Simulation summary

In the lab, unstrained C5FeO5 (C2/c) shows a volume of 16.01 Å³/atom (diffraction). r²SCAN+D3(BJ) gives C5FeO5 [C2/c, #15] (biaxially strained by +1% in the (001) plane) a volume of 15.2 Å³ per atom.
PBEsol predicts that Zr4IrRhCo2 [Amm2, #38] has a volume of 16.9 Å³ per atom.